Simulation summary

Li24RuNb7O32 (R3m) was studied in HSE06, where its theoretical VBM–CBM gap equals 3.20 eV. KYMnWO6 (P21) was studied in r²SCAN, where its density ρ equals 6.16 g cm⁻³, its energy relative to competing phases equals 20 meV per atom and its cohesive energy equals 6.01 eV per atom. Within r²SCAN, UAu4 (I4/m) is found to have a magnetization M of 0.00 μ_B/atom. Al24WB7N32 (P1) was studied in r²SCAN (remark: the magnetic order is undecided), where its magnetization M equals 0.02 μ_B/atom. Within HSE06, Co3MnO8 (P63mc) is found to have a mean atomic volume of 9.4 Å³/atom. Within r²SCAN, a (112) slab of ZrPd2Cu (I4/mmm) is found to have a work function of 4.36 eV. BiOS (I4/mmm) was studied in r2SCAN+D4, where its magnetization M equals 0.00 μ_B/atom. Within r²SCAN, a (11-1) slab of CsTlO (C2/m) is found to have a surface energy γ of 0.18 J/m². A (210) slab of potassium strontium vanadate (Pnma) was studied in r²SCAN, where its surface energy γ equals 0.60 J/m². A (100) slab of ScNbO2 (P21/m) was studied in r²SCAN (remark: on (100), next to Nb and O), where its energy barrier for H2 dissociation from the molecularly adsorbed state (r²SCAN) equals 0.96 eV, its r2SCAN activation energy for H2 dissociation from the gas phase equals 0.859 eV, its adsorption energy ΔE_ads of H2 dissociated into neighboring fragments, calculated with r2SCAN equals 0.33 eV and its ETS for H2 dissociation in r2SCAN equals 0.86 eV. Within r²SCAN, a (111) slab of MgTi3 (Pm-3m) is found to have a work function of 4.05 eV. Within r2SCAN+rVV10, a (101) slab of GdFeO3-type NaPaO3 is found to have a surface energy γ of 1.23 J/m². Within r²SCAN, Ba2Ag2Te3 (R-3m) is found to have a theoretical VBM–CBM gap of 1.69 eV. zirconium monoboride (Pnma) was studied in r²SCAN, where its G equals 144 GPa and its tensile modulus equals 340 GPa. As measured, ScVO4 (I41/amd) has an optical gap of 3.49 eV (77 K, lowest band of the luminescence excitation spectrum) and a density of 3600 kg/m³. Within PBE0, scheelite-type ScVO4 (I41/a) is found to have a theoretical smallest direct band-gap energy Eg,dir of 4.88 eV, a density ρ of 4.27 g cm⁻³ and an energy relative to competing phases of 45 meV per atom. Within r²SCAN, a (130) slab of Os2Ir (Cmcm) is found to have a surface energy γ of 3.39 J/m². Within r2SCAN+rVV10, Y6GaTe3S2 (C2/m) is found to have a G of 45 GPa and a tensile modulus of 113 GPa. potassium gadolinium molybdate (Pbcn) was studied in r²SCAN, where its ΔHf equals -2.62 eV per atom. Within r²SCAN, the (102) surface of TaCoB (Pmmn) is found to have an energy of hydrogen adsorption with the regularized-restored SCAN (r²SCAN) functional of -1.03 eV, a r2SCAN Ead(OH) of -1.917 eV and a ΔE(H*) − ΔE(OH*) computed with r2SCAN of 0.89 eV. Within PBEsol, the (061) surface of YGe2 (Cmmm) is found to have a surface energy γ of 0.87 J/m². A (110) slab of (NH4)2NaInF6 (Fm-3m) was studied in r²SCAN (remark: perhaps lowered by a distortion), where its surface energy γ equals 0.43 J/m². Within r²SCAN, a (101) slab of Y6Co2Hg (Immm) is found to have a surface energy γ of 1.12 J/m². Within r²SCAN, a (10-10) slab of LiCd3 (P63/mmc) is found to have an energy of hydrogen adsorption with the regularized-restored SCAN (r²SCAN) functional of 0.19 eV, an energy of sulfur adsorption with the regularized-restored SCAN (r²SCAN) functional of -1.26 eV and a hydrogen adsorption energy minus sulfur adsorption energy with the r2SCAN meta-GGA functional of 1.44 eV. Within r2SCAN+rVV10, KHg(OCN)3 (P21/c) is found to have a mean atomic volume of 15.5 Å³/atom. A (111) slab of Cu2HgSiTe2Se2 (Fmm2) was studied in r2SCAN+rVV10, where its surface energy γ equals 0.47 J/m². A (112) slab of Sc4Ni3Rh (Pmmm) (ISPIN = 1) was studied in r²SCAN, where its work function equals 3.73 eV. Within r2SCAN+rVV10, BaCa2Ti2O7 (I4/mmm) is found to have a ΔHf of -3.45 eV per atom. Within r2SCAN+rVV10, Sc2OsRh (Fm-3m) is found to have a G of 77 GPa and a tensile modulus of 201 GPa. A (0001) slab of Cr5Ga (P-3m1) (slab: large) was studied in r²SCAN, where its energy of hydrogen adsorption with the regularized-restored SCAN (r²SCAN) functional equals -0.23 eV, its r2SCAN Ead(OH) equals -1.294 eV and its ΔE(H*) − ΔE(OH*) computed with r2SCAN equals 1.07 eV. Interstitial N in SnWO4 (Pnna) was studied in r2SCAN, against HSE06's band edges, where its donor transition level below the conduction band minimum equals 1.12 eV, its energy of the defect's acceptor level (E_VBM = 0) equals 0.97 eV and its distance of the deepest charge transition level from the closer band edge equals 0.97 eV. Within HSE06, ordered Ba0.25Sr0.75Ga2Se4O12 (P1) is found to have a mean atomic volume of 14.1 Å³/atom. In the lab, La5C2Cl9 (P-1) shows a volume of 24.48 Å³/atom (diffraction). La5C2Cl9 (P-1) was studied in r²SCAN, where its mean atomic volume equals 25.0 Å³/atom.